{"formula": "rhombohedral intermetallic Ta2W5", "sg": "No. 166", "xc": "DFT (PBEsol)", "phonon-limited resistivity at 300 K [μΩ cm]": 4.4}
{"formula": "tetragonal Li2Bi2O2SSe", "sg": "No. 99", "xc": "BEEF-vdW", "mean electron effective mass [m_e]": 0.33}
{"formula": "orthorhombic Sn5PbS2Se2Te2", "sg": "No. 38", "xc": "DFT (PBEsol)", "highest zone-centre vibration of the computed cell [cm⁻¹]": 179.2}
{"formula": "trigonal intermetallic Cu2Ga2Al", "sg": "No. 164", "xc": "DFT-LDA", "density of states within about 0.2 eV of the Fermi level [states/eV per atom]": 0.350}
{"formula": "tetragonal zirconium tantalum silicide (ZrTaSi)", "sg": "No. 139", "xc": "optB88-vdW", "density of states within about 0.2 eV of the Fermi level [states/eV per atom]": 0.520}
{"formula": "rhombohedral Cd3Hg2S4Te", "sg": "No. 160", "xc": "DFT (PBEsol)", "lowest optical phonon at the zone centre (negative if imaginary) [cm⁻¹]": 17.08}
{"formula": "tetragonal intermetallic BaAuZn2Sn", "sg": "No. 107", "xc": "r2SCAN meta-GGA", "density of states within about 0.2 eV of the Fermi level [states/eV per atom]": 0.369, "Drude plasma energy (mean over directions) [eV]": 4.867, "Drude plasma energy (in the basal plane) [eV]": 4.769, "Drude plasma energy (along c) [eV]": 5.059, "resistivity times mean free path, ρλ (mean over directions) [10⁻¹⁶ Ω m²]": 16.60, "resistivity times mean free path, ρλ (in the basal plane) [10⁻¹⁶ Ω m²]": 15.77}
{"formula": "AgCuAl2O4", "sg": "P-6m2", "case": "-2.4% biaxial strain in the (0001) plane", "xc": "LDA+U", "calculated smallest direct gap [eV]": 2.955}
{"formula": "monoclinic Zn6S5Te", "sg": "No. 8", "case": "+1% [010] uniaxial strain", "xc": "PET-OMat-S (machine-learned potential)", "volume [Å³/atom]": 21.7}
{"formula": "Zn5Pb", "sg": "R32", "xc": "HSE06 hybrid DFT", "density of states within about 0.2 eV of the Fermi level [states/eV per atom]": 0.199}
{"formula": "tetragonal Al2Se2Te", "sg": "No. 109", "case": "pressure: 2 GPa", "xc": "HSE06 hybrid DFT", "calculated smallest direct gap [eV]": 3.321}
{"formula": "rhombohedral MgLa2GeO6", "sg": "No. 148", "case": "+3% [11-20] uniaxial strain", "xc": "r2SCAN meta-GGA", "remark": "without LO-TO splitting", "highest zone-center phonon frequency [cm-1]": 707}
{"formula": "W2ZnS4", "sg": "Fd-3m", "xc": "DFT (PBEsol)", "formation energy [eV/atom]": -0.39}
{"formula": "trigonal yttrium indium gallium antimonide (Y2In3Ga3Sb8)", "sg": "No. 156", "xc": "DFT (PBEsol)", "calculated band gap [eV]": 0.00}
{"formula": "cubic magnesium zinc selenide (MgZn3Se4)", "sg": "No. 215", "xc": "HSE06 hybrid DFT", "formation energy [eV/atom]": -1.00}
{"formula": "cubic intermetallic TiPdCuGa", "sg": "No. 216", "xc": "r2SCAN+SOC", "density of states within about 0.2 eV of the Fermi level [states/eV per atom]": 0.431}
{"formula": "orthorhombic Al2In2PAsSb2", "sg": "No. 42", "xc": "MACE-MPA-0 (machine-learned potential)", "bulk modulus [GPa]": 56}
{"formula": "monoclinic potassium actinium lanthanum oxide (K2AcLaO4)", "sg": "No. 10", "xc": "HSE06 hybrid DFT", "calculated smallest direct gap [eV]": 4.981, "hole mass (harmonic mean over directions) [m_e]": 1.241}
{"formula": "trigonal BaSrZn2SiGa", "sg": "No. 156", "xc": "PET-MAD-S 1.6 (machine-learned potential)", "shear modulus (Hill average) [GPa]": 26.85, "Young's modulus (Hill average) [GPa]": 67.32, "elastic constant C11 [GPa]": 86.09, "elastic constant C12 [GPa]": 29.66, "elastic constant C13 [GPa]": 29.68, "elastic constant C33 [GPa]": 63.89}
{"formula": "NbBSe", "sg": "R-3m", "xc": "r2SCAN+rVV10", "formation energy [eV/atom]": -0.93}
{"formula": "orthorhombic yttrium oxyorthogermanate", "sg": "No. 36", "case": "-1% (001) biaxial strain", "measured": "unstrained Y2GeO5 (phase not stated): refractive index = 1.848", "xc": "DFT (PBEsol)", "lowest optical phonon at the zone centre (negative if imaginary) [cm⁻¹]": 86.09, "mean electronic relative permittivity": 4.138, "long-wavelength refractive index (mean over directions)": 2.034}
{"formula": "rhombohedral BiGaSb2S6", "sg": "No. 160", "xc": "rVV10", "remark": "doubtful", "mean electron effective mass [m_e]": 0.23}
{"formula": "monoclinic SrCaAl2Si2O8F2", "sg": "No. 5", "case": "-2.25% (010) biaxial strain", "xc": "HSE06 hybrid DFT", "calculated smallest direct gap [eV]": 7.375}
{"formula": "tetragonal Cs2O8IBr", "sg": "No. 119", "xc": "DFT-LDA", "calculated smallest direct gap [eV]": 2.638}
{"formula": "tetragonal RbK4CuO2Te", "sg": "No. 123", "xc": "MACE-MPA-0 (machine-learned potential)", "lowest optical phonon at the zone centre (negative if imaginary) [cm⁻¹]": 53.81}
{"formula": "hexagonal dicobalt silicide", "sg": "No. 189", "measured": "Co2Si (Pnma): formation enthalpy = -123 kJ/mol (give or take 0.021, at 298 K, by Knudsen effusion mass spectrometry)", "xc": "PET-OMat-S (machine-learned potential)", "formation energy [eV/atom]": -0.35}
{"formula": "trigonal magnesium lanthanum nickel arsenide (MgLaNi2As2)", "sg": "No. 164", "xc": "PBEsol+DMFT", "largest lasting moment of a d shell in the paramagnet [μB]": 0.077, "largest instantaneous moment of a d shell [μB]": 0.940, "mass enhancement of the quasiparticles": 1.256}
{"formula": "orthorhombic intermetallic MgRhPtAu", "sg": "No. 47", "xc": "HSE06 hybrid DFT", "volume [Å³/atom]": 15.4}
{"formula": "trigonal VSiGe", "sg": "No. 153", "xc": "r2SCAN meta-GGA", "lowest optical phonon at the zone centre (negative if imaginary) [cm⁻¹]": 132.4}
{"formula": "monoclinic chromium copper telluride (CrCuTe4)", "sg": "No. 10", "case": "-1.5% (100) biaxial strain", "xc": "HSE06 hybrid DFT", "volume [Å³/atom]": 26.4}
{"formula": "SrCO3", "sg": "R3m", "case": "+2% uniaxial strain along [1-100], other dimensions held", "xc": "PBEsol+D3(BJ)", "energy relative to the unstrained cell [meV/atom]": 2.554, "uniaxial stress, positive in tension [GPa]": 3.298}
{"formula": "In4BAs5", "sg": "R3m", "xc": "GFN1-xTB (tight binding)", "volume [Å³/atom]": 24.9}